Calculations on SiHBr3 [P63] (at 4 GPa) with rVV10 yield a volume of 23.2 A^3/atom.
With vdW-DF3-opt2, we obtain for InSeBr [P63mc] a volume of 28.2 A^3/atom.
With r²SCAN, we obtain for Zr2RuNiBi2 [I-42d] a volume of 21.1 A^3/atom.
With PET-MAD-S 1.6 (machine-learned potential), we obtain for BaCdAsF [P4/nmm] (uniaxial strain ∥ [001]: -0.75%) a volume of 23.4 A^3/atom.
With r²SCAN, we obtain for Ga2NSb [P3m1] a volume of 19.0 A^3/atom.
With PET-MAD-S 1.6 (machine-learned potential), we obtain for Be2Zn2S3Se [P3m1] a volume of 17.7 A^3/atom.
Calculations on InAlB2N4 [P3m1] with vdW-DF yield a volume of 9.7 A^3/atom.
Calculations on V5W3Pd4 [I4mm] (I4mm configuration, 67% heteroatomic pairs) with r²SCAN yield a volume of 14.5 A^3/atom.
With rigid-ion Morse (force field), we obtain for Ba2Sc2O5 [P4/mmm] (at 9 GPa) a volume of 14.8 A^3/atom.
With r²SCAN, we obtain for Au2Ag6Sb [Immm] a volume of 18.3 A^3/atom.
Calculations on PtNi6Ge [P-6m2] (spin polarisation off) with r²SCAN yield a volume of 11.4 A^3/atom.
Calculations on TiVCSi [P-3m1] (-2.4% uniaxial strain along [0001]) with r2SCAN+rVV10 yield a volume of 11.8 A^3/atom.
With BEEF-vdW, we obtain for Hf3Ti2S5Se5 [Cm] (-2% biaxial strain in the (010) plane) a volume of 23.7 A^3/atom.
Calculations on Ag5HF4 [R-3m] with GGA-PBEsol yield a volume of 12.9 A^3/atom.
Calculations on Hf2SnSSe5 [Cm] with rev-vdW-DF2 yield a volume of 25.2 A^3/atom.
With MACE-MPA-0 (machine-learned potential), we obtain for Ca2Ni6GaC [R-3m] a volume of 14.4 A^3/atom.
Calculations on ThSi2-type BaGe2 [I4_1/amd] with LDA yield a volume of 26.5 A^3/atom. In experiments on BaGe2 (I41/amd), the volume is 27.76 Å³/atom (diffraction).
With PET-OMat-S (machine-learned potential), we obtain for AgIn2AsSe2 [I-4m2] a volume of 29.2 A^3/atom.
Calculations on Nb4Mo2Si3Ge [Cm] with PET-OMat-S (machine-learned potential) yield a volume of 15.8 A^3/atom.
Calculations on Zr3PtS8 [P-3m1] with HSE06+D3 yield a volume of 22.0 A^3/atom.
Calculations on SrCu2Se4 [I41/a] (+2.4% biaxial strain in the (001) plane) with optPBE-vdW yield a volume of 25.9 A^3/atom.
With GGA-PBEsol, we obtain for Pb2CdBeTe4 [P3m1] a volume of 35.1 A^3/atom.
Calculations on SrPdCu4 [P-6m2] with r²SCAN yield a volume of 16.3 A^3/atom.
Calculations on IrRuO3 [Pm-3m] with MACE-MPA-0 (machine-learned potential) yield a volume of 11.5 A^3/atom.